formula	space group	case	functional	remark	result	measured
GeSe4Sn	P-3m1	Se_Ge⁰ defect, 24-site supercell	r2SCAN+D3(BJ)	doubtful: the average over energy may be far from the value at the Fermi level itself, and can even change the other way	density of states within about 0.4 eV of the Fermi level 0.086 states/eV per atom	-
MgSb2Sn	R3m	Cu_Mg defect, 25% Cu doping	rSCAN	-	density of states within about 0.4 eV of the Fermi level 0.253 states/eV per atom	-
face-centered cubic ruthenium	-	-	GGA-PBE	-	density of states within about 0.4 eV of the Fermi level 1.128 states/eV per atom; Drude plasma energy (mean over directions) 10.37 eV; resistivity times mean free path, ρλ (mean over directions) 3.540 10⁻¹⁶ Ω m²	Ru (P63/mmc): product of resistivity and mean free path 5.06 10⁻¹⁶ Ω m² (film, by Fuchs' model, Fuchs-Sondheimer fit of resistivity against thickness)
NiSi4Ti3	Pm	Ge_Si defect (10-fold site), 25% Ge doping	GGA-PBE	-	density of states within about 0.4 eV of the Fermi level 0.546 states/eV per atom	-
NbSe8TaW2	P-6m2	V_W⁰ defect, 36-site supercell	PBE+D3(BJ)	-	density of states within about 0.4 eV of the Fermi level 0.612 states/eV per atom	-
tin monoxide (SnO)	-	F_O defect in a sheet, 12.5% F doping	GGA-PBEsol	-	density of states within about 0.4 eV of the Fermi level 0.262 states/eV per atom	-
Al4Sr	I4/mmm	-	WC	-	density of states within about 0.4 eV of the Fermi level 0.300 states/eV per atom	-
CuPt-ordered AsGa2Sb	R3m	Sn_Sb defect, 14.3% Sn doping	GGA-PBE	-	density of states within about 0.4 eV of the Fermi level 0.141 states/eV per atom	-
CoSn2	I4/mcm	Al substituting for Sn, 1 in 16	GGA-PBE	-	density of states within about 0.4 eV of the Fermi level 0.541 states/eV per atom	-
NbSi6C7	R3m	P substituting for Si (site 5 of 6), 4.17% P	r²SCAN	-	density of states within about 0.4 eV of the Fermi level 0.150 states/eV per atom	-
Cd2SSe	R-3m	V_S⁰ defect, 28-site supercell	vdW-DF2	-	density of states within about 0.4 eV of the Fermi level 0.119 states/eV per atom	-
TaMoS2Se2	P-6m2	neutral Se-on-Mo antisite, 24-atom cell	PBE+rVV10L	-	density of states within about 0.4 eV of the Fermi level 0.520 states/eV per atom	-
AlAs2Sc	R-3m	Zn_Al defect, on 1 of 7 sublattice sites	GGA-PBE	-	density of states within about 0.4 eV of the Fermi level 0.224 states/eV per atom	-
CsO6Os2	I4_1/amd	V_Cs⁰ defect, 36-site supercell	GGA-PBE	-	density of states within about 0.4 eV of the Fermi level 0.603 states/eV per atom	-
costibite CoSbS	Pmn21	neutral S-on-Sb antisite, 24-atom cell	GGA-PBEsol	-	density of states within about 0.4 eV of the Fermi level 0.338 states/eV per atom	-
C54 titanium digermanide	-	Al_Ge defect, on 1 of 24 sublattice sites	r2SCAN+D3(BJ)	-	density of states within about 0.4 eV of the Fermi level 0.365 states/eV per atom	-
rhodium (Rh)	-	V_Rh⁰ defect, 27-site supercell	LAK	-	density of states within about 0.4 eV of the Fermi level 1.368 states/eV per atom	-
As2GaIn2Sb	P-3m1	V_As⁰ defect, biaxially strained by -0.8% in the (0001) plane (ordered-cell indices), supercell of 24 atoms	GGA-PBE	-	density of states within about 0.4 eV of the Fermi level 0.422 states/eV per atom	-
tetratantalum hafnium pentacarbide (HfTa4C5)	R-3m	-	GGA-PBEsol	-	density of states within about 0.4 eV of the Fermi level 0.282 states/eV per atom	-
ReS4Sn	P-6m2	Cl_S defect (next to 3 Re), on 1 of 16 sublattice sites	r2SCAN+rVV10	-	density of states within about 0.4 eV of the Fermi level 0.416 states/eV per atom	-
NbS4Ta	P-6m2	-	rVV10	doubtful	density of states within about 0.4 eV of the Fermi level 0.673 states/eV per atom	-
pyrite palladium diselenide	-	Au_Pd defect, on 1 of 8 sublattice sites	optB88-vdW	-	density of states within about 0.4 eV of the Fermi level 0.593 states/eV per atom	-
NiPdPt4Si3	Pm	-	GGA-PBE	-	density of states within about 0.4 eV of the Fermi level 0.234 states/eV per atom; energy of mixing from Pt4Pd2Si3 and Pt4Ni2Si3 in the Amm2 structure -7.684 meV/atom	-
LaLiP2Sn	Pmmm	Hf_La defect, 25% Hf doping	revPBE	-	density of states within about 0.4 eV of the Fermi level 0.348 states/eV per atom	-